First-principles data

CrNi₂ (space group Immm), fixed MoNi₂ cell | GGA-PBEsol | density of states within about 0.2 eV of the Fermi level 1.062 states/eV per atom | mean Fermi velocity 2.504 10⁵ m/s
AgCu2Sn (space group I-4m2) | r²SCAN | calculated band gap 0.00 eV
MnCuAl2 (space group P4/mmm) | GGA-PBEsol (remark: without LO-TO splitting) | highest zone-center phonon 375 cm-1
Zn₅S₂Se₂Te (space group R3m), +3% biaxial strain parallel to (10-10) | r²SCAN | lattice constant c 50.47 Å | density 4.802 g/cm³ | mean distance to the nearest neighbour 2.424 Å | shortest distance from Zn to its first shell of neighbours 2.359 Å | longest distance from Zn to its first shell of neighbours 2.694 Å | strain normal to the (10-10) plane -2.185 %
Nb₂VMn₃ (space group P4/mmm), +3% biaxial strain parallel to (110) | r²SCAN | lattice constant a 2.994 Å | lattice constant c 9.249 Å | density 8.059 g/cm³ | mean distance to the nearest neighbour 2.551 Å | shortest distance from Mn to its first shell of neighbours 2.504 Å | longest distance from Mn to its first shell of neighbours 3.193 Å
Pt₅Li (space group P4/mmm) | GGA-PBEsol | density of states within about 0.2 eV of the Fermi level 1.371 states/eV per atom | shear modulus (Hill average) 62.92 GPa | Young's modulus (Hill average) 164.6 GPa | elastic constant C11 348.9 GPa | elastic constant C12 91.47 GPa | elastic constant C13 113.6 GPa
Pt3Rh (space group Pm-3m) | LDA | formation energy -0.01 eV/atom
Au3Si (space group I4/mcm) | r²SCAN (remark: doubtful: it includes the strain energy of another functional's geometry) | formation energy 0.19 eV/atom
AlB2-type titanium diboride (space group P6/mmm), +1.2% biaxial strain parallel to (10-10) | r²SCAN-L | volume 8.7 Å³/atom [observed: unstrained TiB2 (P6/mmm): volume 8.55 Å³/atom (diffraction)]
Mg₃Hg₄S₅Se₂ (space group R3m) | r²SCAN | lowest optical phonon at the zone centre (negative if imaginary) 17.15 cm⁻¹
Na₂PtI₄Br₂ (space group P-1) | r²SCAN+D3(BJ) | volume 32.7 Å³/atom
VMoIrRh (space group Pmmm) | r²SCAN+SOC | formation energy -0.36 eV/atom
Ga₂I₃Br (space group C2) | rVV10 | volume 38.8 Å³/atom
CuAgAl2O4 (space group I-4) | MACE-MPA-0 (machine-learned potential) | highest zone-centre vibration of the computed cell 761.0 cm⁻¹
CoInO₄ (space group P2₁/c) | HSE | formation energy -0.82 eV/atom
RuRh2Ag (space group P3m1), on the lattice of RuCo2Ag | LDA | calculated band gap 0.00 eV
CsAgPbF₆ (space group P312) | r²SCAN | static dielectric constant 6.3
Pb4S3Te (space group C2/m) | vdW-DF3-opt2 | volume 28.3 Å³/atom
Ba₂AuAs (space group Fm-3m) | PBEsol+D3(BJ) | calculated band gap 0.41 eV
CuIn4AlS8 (space group P-42m) | PET-OMat-S (machine-learned potential) | elastic constant C44 25.44 GPa | Poisson's ratio (Hill average) 0.260 | longitudinal speed of sound in a polycrystal 3.956 km/s | transverse speed of sound in a polycrystal 2.253 km/s | elastic Debye temperature 255.2 K
gold (space group Fm-3m), -0.75% uniaxial deformation along [111] | PET-OMat-S (machine-learned potential) | volume 17.9 Å³/atom [observed: unstrained Au (Fm-3m): volume 16.96 Å³/atom (diffraction)]
Cs₂Na₃LiP₂ (space group Pm) | r²SCAN | electron effective mass 0.20 m_e
Ti₄SiO (space group P2/m) | LDA | density of states within about 0.2 eV of the Fermi level 0.959 states/eV per atom
magnesium indium telluride (space group P-42m) | HSE | calculated smallest direct gap 1.600 eV
YCd₂SbO₆ (space group R3), shear strain of +2.25% between the [0001] and [11-20] directions | ωB97X | calculated band gap 8.46 eV
Cd3Zn3S2Se4 (space group P3m1) | MS-B86bl | formation energy -0.57 eV/atom
Al3P2As (space group I-4m2), +0.5% biaxial strain in the (001) plane | r²SCAN | lattice constant a 3.937 Å | lattice constant c 16.53 Å | density 2.823 g/cm³ | mean distance to the nearest neighbour 2.394 Å | shortest distance from Al to its first shell of neighbours 2.384 Å | longest distance from Al to its first shell of neighbours 2.440 Å
Pd3WSe5 (space group R3) | SOGGA | volume 18.0 Å³/atom
CaRuAs (space group P-6m2) | r²SCAN | density 5.625 g/cm³ | mean distance to the nearest neighbour 2.652 Å | lattice constant a 4.096 Å | lattice constant c 4.391 Å | mean distance from the Ru site to its 3 nearest neighbours 2.365 Å
TiZrZn2 (space group Fm-3m), on the lattice of HfZrZn2 | r²SCAN (remark: doubtful) | mean Fermi velocity 2.473 10⁵ m/s
BaMgPdCd (space group Cm) | r²SCAN | volume 28.5 Å³/atom
Ag4Br2I3Cl3 (space group Cm) | rVV10 | formation energy -0.51 eV/atom